Computed values

| Crystal | Symmetry | Case | Method | Remark | Result | measured |
|---|---|---|---|---|---|---|
| ordered Cd₀.₅Zn₀.₅Cl₂ | - | two-dimensional (2D) nanosheet | HSE06@PBE | - | calculated direct gap Eg,dir 5.344 eV | - |
| ZrHfBa₂O₆ | No. 225 | - | RPBE | - | calculated direct gap Eg,dir 3.303 eV | - |
| TiCoK₂O₄ | No. 25 | at a pressure of 12 GPa | PBEsol | doubtful | net spin moment 0.03 μB/atom | - |
| VWS₃Se | No. 156 | (0001) in-plane biaxial strain of +0.8% | PBE+D3(BJ) | - | electronic DOS in a window of about ±0.2 eV centered on the Fermi energy 0.244 states/eV per atom; degree of spin polarisation around EF -35.98 %; largest local spin magnetic moment μ_spin 0.670 μB; E_strained − E_unstrained 1.757 meV per atom; average in-plane stress (tensile positive) 1.949 GPa | - |
| Al₃In₂NP₄ | No. 8 | (010) in-plane biaxial strain of +1% | PBEsol | - | longest N–neighbour distance in the first coordination sphere 2.224 Å; out-of-plane strain ε⊥ for the (010) orientation -0.638 % | - |
| Ti8Mo4CN3 | P-3m1 | - | PET-OMAD-S (machine-learned potential) | - | min. optical phonon freq. at Γ (imag. as negative) -67.18 cm⁻¹ | - |
| Ta6MnCoC8 | C2/m | -1% biaxial strain in the (100) plane | PBEsol | - | longest Co–neighbour distance in the first coordination sphere 2.067 Å; out-of-plane strain ε⊥ for the (100) orientation 0.946 % | - |
| ordered Cs₀.₅K₀.₅F | No. 123 | - | PBEsol | doubtful | hole effective mass (harmonic mean over directions) 1.494 m0 | - |
| W3Re | P4/mmm | - | PET-OMat-S (machine-learned potential) | without LO-TO splitting | highest optical phonon frequency at Γ 201 cm⁻¹ | - |
| TaBiCs₄F₁₂ | No. 164 | -2% axial strain in the [11̄00] direction | SevenNet-0+D3(BJ) (machine-learned potential) | - | E_strained − E_unstrained 0.496 meV per atom; stress along the uniaxial loading direction (positive for tension) -0.362 GPa | - |
| RuNi₃ | No. 166 | - | LDA | - | net spin moment 0.25 μB/atom | - |
| γ-Mg₂GeO₄ | - | - | WC | - | mean atomic volume 10.1 Å^3/atom | volume = 10.01 Å³/atom (diffraction) |
| ordered ZnS₀.₇₅Se₀.₂₅ | No. 156 | - | PBE+D3 | - | hole effective mass (harmonic mean over directions) 0.387 m0 | - |
| SnHg₅ | No. 155 | - | PBE | - | mean atomic volume 26.8 Å^3/atom | - |
| rhombohedral InSe | - | -1% axial strain in the [112̄0] direction | PBE+D3(BJ) | - | E_strained − E_unstrained 0.502 meV per atom; stress along the uniaxial loading direction (positive for tension) -0.546 GPa | - |
| Nb4AlC3 | P63/mmc | +2.4% shear strain between [1-100] and [11-20] | PBE | - | mean distance to the closest neighbouring atom 2.274 Å; shortest center-to-vertex distance in the C coordination polyhedron 2.153 Å; longest C–neighbour distance in the first coordination sphere 2.265 Å | - |
| PdPtF₈ | No. 5 | +1% axial strain in the [100] direction | PET-MAD-S 1.6 (machine-learned potential) | - | mean atomic volume 12.8 Å^3/atom | - |
| TaSe₂ | - | two-dimensional (2D) nanosheet, uniaxial strain of -1% in the sheet plane, transverse to the shortest primitive vector | PET-MAD-S 1.6 (machine-learned potential) | without LO-TO splitting | highest optical phonon frequency at Γ 262 cm⁻¹ | - |
| PbGe₃Te₄ | No. 8 | - | PET-OMat-S (machine-learned potential) | - | formation enthalpy -0.16 eV atom⁻¹ | - |
| InPtAgGa | F-43m | - | PBEsol | - | density 11.74 g/cm^3; mean distance to the closest neighbouring atom 2.819 Å; lattice parameter a 6.510 Å; average In-site bond length (8 nearest neighbors) 2.819 Å | - |
| Li₆SiMoO₈ | No. 6 | (001) in-plane biaxial strain of -1.5% | PBE | - | calculated E_gap 2.66 eV | - |
| Co | No. 225 | - | SevenNet-0 (machine-learned potential) | - | K0 123 GPa | bulk modulus = 182 GPa (300 K) |
| ordered TiSi₀.₅Ge₀.₅ | No. 10 | -2.4% axial strain in the [100] direction | PBE | - | longest Si–neighbour distance in the first coordination sphere 2.900 Å; average lateral strain 0.599 % | - |
| Zn₄Cd₂S₃Te₃ | No. 8 | (001) in-plane biaxial strain of +1% | Stillinger-Weber (force field) | - | E_strained − E_unstrained 1.673 meV per atom; average in-plane stress (tensile positive) 1.045 GPa | - |
| rock-salt GeSe | No. 225 | (001) in-plane biaxial strain of +1.5% | MS2 | - | E_strained − E_unstrained 4.833 meV per atom; average in-plane stress (tensile positive) 2.580 GPa | - |
| AlInCu₂O₄ | No. 164 | - | vdW-DF-C09 | doubtful: it includes the strain energy of another functional's geometry | formation enthalpy -1.63 eV atom⁻¹ | - |
| BiSbTe3 | R3m | +2.25% shear strain between [11-20] and [1-100] | PBE+D3(BJ) | - | mean distance to the closest neighbouring atom 3.052 Å; shortest center-to-vertex distance in the Sb coordination polyhedron 2.999 Å; longest Sb–neighbour distance in the first coordination sphere 3.169 Å | - |
| Mn2Fe3Co3 | Pmm2 | +3.6% uniaxial strain along [100], other dimensions held | r2SCAN | - | electronic DOS in a window of about ±0.2 eV centered on the Fermi energy 0.936 states/eV per atom; degree of spin polarisation around EF -53.51 %; largest local spin magnetic moment μ_spin 3.042 μB | - |
| CdRb₂Se₂O₆ | No. 166 | - | PW91 | doubtful | hole effective mass (harmonic mean over directions) 7.204 m0 | - |
| MoCl₃ | - | two-dimensional (2D) nanosheet, +2.4% in-plane biaxial strain | MACE-MPA-0 (machine-learned potential) | - | E_strained − E_unstrained 2.416 meV per atom; average in-plane stress σ2D (+ tensile, − compressive) 0.423 N/m | - |
| GeSnS₃Se | No. 156 | - | r²SCAN+D3(BJ) | doubtful: the gap is so narrow that the bands may be crossed or inverted | calculated direct gap Eg,dir 0.862 eV | - |
| V2FeSi | Fm-3m | - | LDA (VWN) | not the ground state | net spin moment 0.43 μB/atom | - |